Task: estimate the PBEsol result for V2C in P-3m1 (keeping the Ta2C lattice).
Answer: calculated VBM–CBM gap 0.00 eV
Experiment gives unstrained VC0.5 (alloy, orthorhombic, Pbcn) a band gap of 0 eV (a metal, no gap).

Task: estimate the HSE06@PBE result for WMoSe4 in P-6m2 (+1% biaxial strain in the (0001) plane).
Answer: calculated VBM–CBM gap 1.29 eV
Experimentally, Mo0.5W0.5Se2 (monolayer, P63/mmc) has an optical gap of 1.57 eV (monolayer, 300 K, photoluminescence).

Q: What does PBE give for Pb3HfSn2O9 in P4/mmm?
A: The calculated VBM–CBM gap is 1.65 eV.

Q: What does HSE06@PBE give for a sheet of Bi2Se2Te?
A: The calculated VBM–CBM gap is 1.71 eV.

Task: estimate the PBEsol result for WO3 in Pm-3m (under biaxial strain of +3% in the (001) plane).
Answer: calculated VBM–CBM gap 0.39 eV
In experiments on unstrained WO3 (phase not stated), the band gap is 2.7 eV (indirect, approximate).

Task: estimate the HSE06@PBE result for CdF2 in P4_2/mnm.
Answer: calculated VBM–CBM gap 4.82 eV
In experiments on CdF2 (cubic fluorite, Fm-3m), the band gap is 8.0 eV.

Task: estimate the HSEsol result for a sheet of Hf2TiSnS8 (+0.5% uniaxial strain in its plane, at right angles to a shortest lattice vector).
Answer: calculated VBM–CBM gap 1.41 eV

Task: estimate the vdW-DF result for Sr3HfTi2O9 in P4/mmm (external pressure of 2.5 GPa).
Answer: calculated VBM–CBM gap 1.90 eV

Task: estimate the PBEsol result for a two-dimensional structure of HfS2 (uniaxial ε = +2% along the shortest lattice translation) (remark: doubtful).
Answer: calculated VBM–CBM gap 1.14 eV

Q: What does HSE06@PBE give for W2MoO9 in Cmmm (+2.25% biaxial strain parallel to (001), zero out-of-plane strain)?
A: The calculated VBM–CBM gap is 1.80 eV.

Task: estimate the PBE result for ZrNbO4 in P4/mmm (+1.12% shear strain between [110] and [001]).
Answer: calculated VBM–CBM gap 0.00 eV

Q: What does GW (G₀W₀@PBE) give for ordered W0.5Mo0.5STe in P3m1 (+6.75% shear, axes [1-100] and [11-20]) (remark: doubtful: the k-points may have missed a band edge, or a crossing of bands)?
A: The calculated VBM–CBM gap is 0.64 eV.

Task: estimate the GW (G₀W₀@PBE) result for h-BN (+2% uniaxial deformation along [11-20], cell otherwise fixed).
Answer: calculated VBM–CBM gap 4.98 eV
When unstrained BN (hexagonal layered, P63/mmc) is measured, the band gap is 6.08 eV (two-photon excitation spectroscopy).

Q: What does PBE0+D4 give for GaAl2N3 in Cm (+3.6% biaxial strain in the (001) plane)?
A: The calculated VBM–CBM gap is 4.64 eV.
As measured, GaAl2N3 (alloy, P63mc) has a band gap of 4.87 eV (film, optical transmittance and reflectance).

Task: estimate the HSEsol result for a sheet of Cd2PCl.
Answer: calculated VBM–CBM gap 0.70 eV

Q: What does HSE06@PBE give for ordered Sb2Se1.5Te1.5 in C2/m?
A: The calculated VBM–CBM gap is 0.00 eV.
In experiments on Sb2Se1.5Te1.5 (alloy), the optical gap is 0.09 eV (optical properties).

Task: estimate the r²SCAN result for LaY in P-6m2 (at 2 GPa).
Answer: calculated VBM–CBM gap 0.00 eV
In experiments on LaY (phase not stated) at ambient pressure, the band gap is 0 eV (a metal, no gap).

Q: What does PBE give for CsPbBr2I in Amm2 (uniaxially strained by +3% along [100])?
A: The calculated VBM–CBM gap is 1.50 eV.

Task: estimate the PBE result for α-LiAlO2 (uniaxially strained by +2.4% along [1-100]).
Answer: calculated VBM–CBM gap 5.85 eV

Q: What does PBEsol give for ordered CdBiS2I0.5Br0.5 in Cm (+3.6% biaxial strain parallel to (001), zero out-of-plane strain)?
A: The calculated VBM–CBM gap is 1.54 eV.

Task: estimate the PBEsol result for anti-ThCr2Si2-type La2BiO2.
Answer: calculated VBM–CBM gap 0.00 eV

Q: What does HSE06 give for ordered Ge0.5Sn0.5O2 in Cmmm?
A: The calculated VBM–CBM gap is 2.45 eV.

Q: What does SCAN give for ordered CdS0.375Te0.625 in P3m1 (uniaxially strained by +1% along [0001])?
A: The calculated VBM–CBM gap is 0.32 eV.

Task: estimate the HSE06 result for Li2SnF6 in P-31m (uniaxially strained by -0.5% along [11-20]).
Answer: calculated VBM–CBM gap 7.36 eV

Q: What does B3LYP give for Li2BiNbO6 in Amm2 (uniaxially strained by -1.5% along [010])?
A: The calculated VBM–CBM gap is 2.06 eV.

Q: What does PBEsol give for LiI in Fm-3m?
A: The calculated VBM–CBM gap is 4.31 eV.
When LiI (Fm-3m) is measured, the band gap is 6.1 eV (rock salt, mostly low-temperature values).

Task: estimate the rSCAN result for ordered Ge0.3125Si0.6875 in Pm (under biaxial strain of -1% in the (010) plane).
Answer: calculated VBM–CBM gap 0.33 eV

Task: estimate the PBEsol result for monoclinic WP2 (under biaxial strain of -0.5% in the (010) plane).
Answer: calculated VBM–CBM gap 0.00 eV
Measurements on unstrained WP2 (Cmc21) find a band gap of 0 eV (a metal, no gap).

Task: estimate the LDA (VWN) result for BaAl2HfO6 in P4/mmm (keeping the SrAl2HfO6 lattice).
Answer: calculated VBM–CBM gap 2.12 eV

Q: What does GW (G₀W₀@PBE) give for InNbO4 in P2/c?
A: The calculated VBM–CBM gap is 4.70 eV.

Q: What does PBE give for InSc5N6 in P-3m1?
A: The calculated VBM–CBM gap is 0.33 eV.

Task: estimate the HSE06@PBE result for GaAlO3 in Cm (under biaxial strain of +1.6% in the (001) plane).
Answer: calculated VBM–CBM gap 4.58 eV
In experiments on GaAlO3 (alloy, R-3c), the band gap is 6.45 eV (film, XPS energy-loss onset).